DFT results

PET-OMat-S (machine-learned potential) predicts that monoclinic RbGeCl3 in #11 has an average volume per atom of 34.3 Å^3/atom. When it is measured, the volume is 30.86 Å³/atom (diffraction).

GGA-PBEsol gives tetragonal CuAl in #123 a DOS within ~0.4 eV of EF of 0.302 states/eV per atom.

GGA-PBE predicts that orthorhombic Nb2TaCN2(0 1 0) in #44 (t_film = 6.6 Å) has a DOS within ~0.2 eV of EF of 0.555 states/eV per atom.

PBE0@PBE gives a neutral vacant S site (Va_{S}) (site 3 of 4) in triclinic ordered W0.5Mo0.5SSe in #1 (24-atom simulation cell) a computed width of the largest electronic gap close to EF of 1.691 eV and a computed HOMO-LUMO gap of 1.691 eV. When W0.5Mo0.5SSe (alloy, P63/mmc) is measured, the optical gap is 1.74 eV (nanostructure, UV-Vis absorbance).

MACE-MPA-0 (machine-learned potential) predicts that Lu2CoRu5B4 in Cmmm has a Voigt–Reuss–Hill shear modulus of 90.11 GPa, an isotropic Young's modulus in the Voigt–Reuss–Hill (VRH) scheme of 236.0 GPa, a max. Γ phonon freq. (computed cell) of 639.1 1/cm, an energy relative to the composition-weighted average of LuCo3B2 and LuRu3B2 in their P6/mmm forms of 6.325 meV/atom, a Poisson's ratio (Voigt–Reuss–Hill average) of 0.310 and a speed of sound (longitudinal, polycrystalline) of 5.611 km s⁻¹.

HSE06@PBE predicts that a two-dimensional crystal of α-SnSe (2 monolayers) has a computed lowest direct bandgap of 1.659 eV. In the lab, bulk SnSe (orthorhombic layered Pmcn, Pnma) shows a smallest direct gap of 1.05 eV (300 K, polarised white-light reflection/transmission).

GGA-PBEsol gives a Bi-for-Cr substitution (Bi_{Cr}) in cubic ReCrO4 in #215 (sublattice concentration 1/8) (remark: doubtful: the moment doesn't fit the electron count, so bands are partly filled on this k-mesh) a total spin moment per cell of 32.5 μB and a largest local magnetic moment (spin contribution) of 3.014 μB.

WC predicts that monoclinic Pt3Co2Fe(0 1 0) in #12 (t_film = 3.8 Å) has a DOS within ~0.2 eV of EF of 1.234 states/eV per atom, a spin polarization near the Fermi level of -71.76 % and a largest local magnetic moment (spin contribution) of 3.291 μB.

revPBE gives rutile VO2(1 0 0) in #136 (t_film = 11.3 Å) a work function of 5.57 eV. Experiment gives VO2 (P21/c) a work function of 4.81 eV.

GGA-PBE gives an As-for-Se substitution (As_{Se}) (next to 3 Fe, 1 Ru and 6 Zr) in rhombohedral FeRuZr2Se2 in #160 (As doping level: 25%) an a-axis length of 4.224 Å, a cell length c of 20.81 Å, an average nearest-neighbor distance at the 10-coordinate dopant site of 2.798 Å and a ΔV_atom/V_atom of 0.077 %.

RPBE predicts that a sheet of TaWS4 has a work function of 5.69 eV.

GGA-PBE gives trigonal Ga2InNi6Mn3 in #164 (remark: without LO-TO splitting) a highest-frequency Γ mode without LO–TO splitting of 254 1/cm.

SevenNet-l3i5 (machine-learned potential) predicts that Y4NiPt3Sb4 in P-43m has a transverse elastic wave velocity in the polycrystal of 2.046 km s⁻¹ and a ΘD (elastic) of 238.2 K.

GGA-PBE predicts that Ti2Si3C5 in P3m1 has an a-axis length of 3.181 Å and a cell length c of 13.19 Å.

GGA-PBEsol gives a neutral O vacancy in rhombohedral BiFeO3 in R3c (40-atom cell) a computed width of the largest electronic gap close to EF of 0.315 eV and a computed HOMO-LUMO gap of 0.315 eV.

vdW-DF-cx predicts that Zn6SeS2Te3 in P31m (remark: doubtful: the gap is so narrow that the bands may be inverted) has a directionally averaged hole effective mass (harmonic mean) of 0.180 m_e.

r²SCAN predicts that a Ca-for-Y substitution (Ca_{Y}) in a sheet of InYSSe2 (Ca doping level: 25%) (remark: doubtful) has a total spin moment per cell of 1 μB.

r2SCAN+D3(BJ) gives a two-dimensional crystal of rhombohedral ordered In0.5Ga0.5Se0.5Te0.5 in #160 (1 ML) an E_f of -0.48 eV per atom.

HSE06@PBE gives a sheet of GeSe a computed band gap Eg of 1.55 eV.

HSE06 predicts that a two-dimensional crystal of 3R-MoS2 in #160 (4 monolayers) (remark: doubtful: the step to a band edge, which was taken from another method's bands, may not hold here) has a computed lowest direct bandgap of 2.174 eV.

MACE-MPA-0+D3(BJ) (machine-learned potential) predicts that rhombohedral Mg3SeO6 in #148 has a Voigt–Reuss–Hill shear modulus of 76.91 GPa, an isotropic Young's modulus in the Voigt–Reuss–Hill (VRH) scheme of 195.2 GPa, a stiffness matrix element C11 of 254.2 GPa, a stiffness matrix element C12 of 85.60 GPa, a stiffness matrix element C13 of 88.52 GPa and a stiffness matrix element C33 of 232.7 GPa.

PBE0@PBE gives tetragonal SnF2(0 0 1) (t_film = 10.2 Å) an IP of 6.60 eV.

r²SCAN predicts that the (0001) surface of alpha-quartz SiO2 in P3121 (9.1 Å film) has a computed lowest direct bandgap of 4.383 eV. As measured, bulk SiO2 (P42/mnm) has an optical gap of 8.75 eV (single crystal, 290 K, optical absorption threshold).

r²SCAN predicts that a neutral Ge vacancy in Ti2CGe MAX phase in P63/mmc (32-atom cell, from the pure elements) (remark: doubtful) has a formation energy of 2.29 eV.